Calculated properties

1. Hg3Al6S11 (space group P1, #1): r²SCAN average volume per atom 23 Å³ per atom
2. hessite (silver(I) telluride): PBE average volume per atom 23 Å³ per atom; vs observed: volume = 22.61 Å³/atom (diffraction)
3. SrLaRh (space group Pnma, #62): PBE average volume per atom 30 Å³ per atom
4. bismuth niobate (space group Cmc21, #36): r²SCAN+rVV10 average volume per atom 14 Å³ per atom; vs observed: BiNbO4 (P-1): volume = 13.55 Å³/atom (diffraction)
5. tetragonal RbCrF3 perovskite (space group I4/mcm): r²SCAN+U+rVV10 average volume per atom 15 Å³ per atom
6. Ti3Ni3AlSi2 (space group P-62m, #189): r²SCAN average volume per atom 13 Å³ per atom
7. CsCuCdSe2 (space group Cccm, #66): r²SCAN+rVV10 average volume per atom 27 Å³ per atom
8. Li3CrI4Br2 (space group C2, #5): r²SCAN+rVV10 average volume per atom 28 Å³ per atom
9. FePO4·H2O (space group C2/c, #15): r²SCAN+U average volume per atom 10 Å³ per atom
10. ErScNi4 (space group F-43m, #216): PBE average volume per atom 14 Å³ per atom
11. LiAsSe2 (space group Cc): PBE average volume per atom 23 Å³ per atom; vs observed: volume = 21.74 Å³/atom (100 K, diffraction)
12. VReCl6 (space group Pnnm, #58): r²SCAN+U average volume per atom 27 Å³ per atom
13. K2AgSb (space group Cmcm, #63): PBE average volume per atom 35 Å³ per atom; vs observed: K2AgSb (C2221): volume = 33.97 Å³/atom (diffraction)
14. yttrium borate (space group P212121, #19): r²SCAN average volume per atom 12 Å³ per atom; vs observed: YBO3 (Cmcm): volume = 10.89 Å³/atom (diffraction)
15. BaRuZnH6 (space group Fdd2, #43), no spin: r²SCAN average volume per atom 11 Å³ per atom
16. Ba2MnCl6 (space group Fm-3m, #225): r²SCAN+U average volume per atom 26 Å³ per atom
17. Ba2VO4 (space group I4/mmm, #139): r²SCAN average volume per atom 15 Å³ per atom
18. NaNi3O6 (space group Cm, #8): r²SCAN average volume per atom 12 Å³ per atom
19. BiHfSbO6 (space group P312, #149): HSE06 average volume per atom 14 Å³ per atom
20. Rb4Cr3Cl10 (space group I4/mmm, #139): r²SCAN+U+rVV10 average volume per atom 26 Å³ per atom
21. Gd2Re2Ge2C (space group C2/m, #12): r²SCAN average volume per atom 18 Å³ per atom
22. CoFeVO5 (space group C2/c, #15): r²SCAN+U average volume per atom 12 Å³ per atom
23. Mn2Hg15O3 (space group C2/m, #12): r²SCAN average volume per atom 22 Å³ per atom
24. Eu3SnTeI6 (space group R3m, #160): r²SCAN+rVV10 average volume per atom 40 Å³ per atom
25. KAg2LaTe4 (space group I4mm, #107): r²SCAN+rVV10 average volume per atom 29 Å³ per atom
26. NaLi2DyI6 (space group C2): r²SCAN+rVV10 average volume per atom 37 Å³ per atom
27. BaLa3O4N (space group Cmc21, #36): PBE average volume per atom 19 Å³ per atom
28. SbAsP2Se6 (space group Cm, #8): vdW-DF-cx average volume per atom 23 Å³ per atom
29. K2LiCoCl6 (space group C2/m, #12): r²SCAN+rVV10 average volume per atom 23 Å³ per atom
30. CaSiP2 (space group I-42d, #122): HSE06 average volume per atom 22 Å³ per atom
31. FeNi4Al3 (space group Im-3m): PBE average volume per atom 12 Å³ per atom
32. Ta5As4 (space group I4/m, #87): r²SCAN average volume per atom 19 Å³ per atom; vs observed: volume = 18.29 Å³/atom (diffraction)